Computed values

formula & space group & system & expt. & functional & remark & computed band gap [eV] \\
\hline
intermetallic VNi & #11 & - & - & r²SCAN+rVV10 & - & 0.00 \\
Sr2CaO3 (strontium calcium oxide) & #164 & +1% isotropic strain within the (0001) plane & - & HSE06 hybrid DFT & - & 4.81 \\
Ba2BiNbO6 (barium bismuth niobium oxide) & #148 & - & Ba2BiNbO6 (double perovskite, R-3): band gap 2.8 eV (film, 300 K, UV-vis-NIR absorption) & MN15 & - & 4.90 \\
intermetallic CoAg5 & #65 & - & - & HSEsol & not the ground state & 0.00 \\
NiBi2 & C2/m & +2.4% uniaxial strain along [001] & - & HSE06 hybrid DFT & - & 0.00 \\
Al3P2As & Imm2 & +1.6% biaxial strain in the (001) plane, other dimensions held & - & HSE06 hybrid DFT & - & 2.18 \\
intermetallic MnFePt2 & #119 & - & - & HSE06 hybrid DFT & - & 0.00 \\
cristobalite-type PNO & #24 & - & - & HSE06 hybrid DFT & - & 6.80 \\
CaAg2Te2 (calcium silver telluride) & #164 & - & - & HSE06 hybrid DFT & - & 1.79 \\
Cs2SeF2Br2Cl2 & #69 & - & - & DSH & - & 4.16 \\
intermetallic VMn2 & #12 & - & - & DFT-LDA & doubtful & 0.00 \\
oxide argyrodite Li6PO5Br & - & - & - & r²SCAN+D4 & - & 6.23 \\